[PBE] ordered LiTa0.5Nb0.5O3 in R3, (0001) plane strained biaxially by -2%: mh* (harmonic average over directions) = 1.780 m0, E_strain = 6.736 meV atom⁻¹, average in-plane stress (σxx + σyy)/2 (tensile > 0) = -4.740 GPa
[B3LYP] cubic BN, (111) plane strained biaxially by +1.5%: calculated electronic band gap = 6.47 eV; vs experiment: unstrained BN (zincblende, F-43m): band gap = 6.22 eV
[r2SCAN] AuSn2In2 in C222: DOS near EF (about ±0.2 eV) = 0.354 states/eV per atom
[HSE06] AgGaSeTe, isolated sheet, lattice fixed to that of InGaSeTe: calculated electronic band gap = 0.00 eV
[PBEsol] YSc2InN4 in I4/mmm, +2.25% shear strain between [110] and [001] (remark: doubtful): mh* (harmonic average over directions) = 0.424 m0
[r2SCAN] ordered GaP0.25As0.5Sb0.25 in Cm: average volume per atom = 23.5 Å³/atom
[mBJ] CrTaO4 in I41md, (001) plane strained biaxially by +3%: largest atomic spin magnetic moment = 2.743 Bohr magnetons
[GFN1-xTB (tight binding)] ordered Si1.5Ge0.5C in Cm, under 6 GPa pressure: DOS near EF (about ±0.4 eV) = 0.195 states/eV per atom
[PBEsol] TiMoN2 in R-3m: average volume per atom = 9.6 Å³/atom
[r2SCAN+rVV10] InB2N2P in Amm2 (remark: doubtful): electron effective mass = 0.44 m0
[PBE] PtAgCu2 in R-3m, uniaxial [0001] strain of +1.6%, laterally clamped (remark: doubtful): E_strain = 2.413 meV atom⁻¹
[PBE+D3(BJ)] Cu2PI in P3m1: DOS near EF (about ±0.2 eV) = 0.629 states/eV per atom, mean magnitude of the group velocity on the Fermi surface = 4.506 10⁵ m/s
[PBEsol] Ti5CN4 in I4/m, (001) plane strained biaxially by -0.8%: DOS near EF (about ±0.2 eV) = 0.378 states/eV per atom, E_strain = 2.602 meV atom⁻¹, average in-plane stress (σxx + σyy)/2 (tensile > 0) = -5.524 GPa
[MACE-MPA-0 (machine-learned potential)] MnTiAsP in P3m1 (remark: without LO-TO splitting): highest optical phonon frequency at Γ = 289 cm^-1
[PBEsol] ZrO2 in Pca21, (001) plane strained biaxially by -1%: lattice parameter a = 5.205 Å, length of lattice vector b = 5.004 Å, cell parameter along the c axis = 5.108 Å, mass density = 6.151 g/cm3, average nearest-neighbour interatomic distance = 2.060 Å, shortest Zr–X distance (X in the first shell) = 2.028 Å; vs experiment: ZrO2 (Pca21): a = 5.26, b = 5.068, c = 5.077 Å (diffraction, on the paper's own axes); unstrained ZrO2 (phase not stated): density = 5.76 g/cm³
[MACE-MPA-0 (machine-learned potential)] NbMo4 in I4/mmm: average volume per atom = 16.5 Å³/atom
[PBE] SrI2 in Fm-3m, (001) plane strained biaxially by +1.5%: average volume per atom = 44.5 Å³/atom; vs experiment: unstrained SrI2 (Pbca): volume = 41.45 Å³/atom (diffraction)
[PET-OMat-S (machine-learned potential)] HfZr2N3 in P63/mmc: Hill shear modulus = 140.3 GPa, modulus of elasticity (Hill average) = 351.2 GPa, total energy with respect to the P-6m2-ordered phase = 0.039 meV atom⁻¹, Hill-averaged Poisson ratio = 0.252, polycrystalline longitudinal sound velocity = 6.747 km s⁻¹, isotropic aggregate VS = 3.887 km s⁻¹
[LDA] HgTe in I-4m2: average volume per atom = 32.5 Å³/atom; vs experiment: HgTe (F-43m): volume = 33.50 Å³/atom (diffraction)
[GW (G0W0 from PBE)] rutile GeO2 in P42/mnm: calculated electronic band gap = 3.13 eV; vs experiment: optical gap = 5.35 eV (rutile, direct-allowed transition)
[PBE] CoAuGeSi in Pmn21: DOS near EF (about ±0.2 eV) = 0.387 states/eV per atom
[PBEsol] Mn2PtPd5 in P4/mmm, (110) plane strained biaxially by -0.8%: lattice parameter a = 3.847 Å, cell parameter along the c axis = 7.660 Å, mass density = 12.26 g/cm3, average nearest-neighbour interatomic distance = 2.699 Å, shortest Pt–X distance (X in the first shell) = 2.699 Å, maximum first-shell bond length around platinum = 2.741 Å
[MACE-MPA-0 (machine-learned potential)] ordered In0.6Ga0.4Sb0.8As0.2 in R3m: c44 = 16.83 GPa, Hill-averaged Poisson ratio = 0.303, empirically estimated Vickers hardness = 3.000 GPa, polycrystalline longitudinal sound velocity = 3.623 km s⁻¹, isotropic aggregate VS = 1.924 km s⁻¹, Debye temperature derived from elastic moduli = 200.9 K
[vdW-DF-C09] cubic SrF2: average volume per atom = 15.8 Å³/atom; vs experiment: volume = 15.54 Å³/atom (diffraction)
[PBEsol] TiNbO4 in Cmmm: DOS near EF (about ±0.2 eV) = 0.564 states/eV per atom
[optB86b-vdW] Ru2CuAl6 in C2/m: DOS near EF (about ±0.2 eV) = 0.218 states/eV per atom
[r2SCAN] LiCaGa in P-6m2, (0001) plane strained biaxially by -0.8%: lattice parameter a = 4.771 Å, cell parameter along the c axis = 10.49 Å, mass density = 2.811 g/cm3, average nearest-neighbour interatomic distance = 2.913 Å, shortest Li–X distance (X in the first shell) = 2.755 Å, maximum first-shell bond length around lithium = 2.771 Å
[AM05] ScCdInO4 in R3m, +1.6% biaxial strain in the (0001) plane: calculated electronic band gap = 1.26 eV
[PET-OMat-S (machine-learned potential)] SnHf2SiO8 in Imm2: Hill shear modulus = 97.57 GPa, modulus of elasticity (Hill average) = 252.2 GPa, Hill-averaged Poisson ratio = 0.292, polycrystalline longitudinal sound velocity = 6.608 km s⁻¹, isotropic aggregate VS = 3.580 km s⁻¹, Debye temperature derived from elastic moduli = 527.2 K
[PBE] ordered Sn0.5Si0.5O2 in Cmmm (remark: doubtful: it includes the strain energy of another functional's geometry): enthalpy of formation = -1.94 eV/atom
[GFN1-xTB (tight binding)] ordered Sn0.375Si0.625 in R3m: average volume per atom = 25.7 Å³/atom
[PBE+U] Zn2Fe2Ta2O9 in C2: lattice parameter a = 9.117 Å, length of lattice vector b = 5.271 Å, cell parameter along the c axis = 14.48 Å, conventional unit-cell parameter β = 90.80 deg